{"compound": "PrNi₃O₆", "space_group": "C2, No. 5", "method": "r²SCAN", "volume [Å³ per atom]": 12.1}
{"compound": "half-Heusler TiPdSn", "method": "GGA-PBE", "volume [Å³ per atom]": 20.0}
{"compound": "LiAsSe2", "space_group": "Cc", "method": "r²SCAN", "volume [Å³ per atom]": 22.8, "experiment": "volume 21.74 Å³/atom (100 K, diffraction)"}
{"compound": "Zn3CoScO6", "space_group": "R3m", "method": "r²SCAN+U", "volume [Å³ per atom]": 11.4}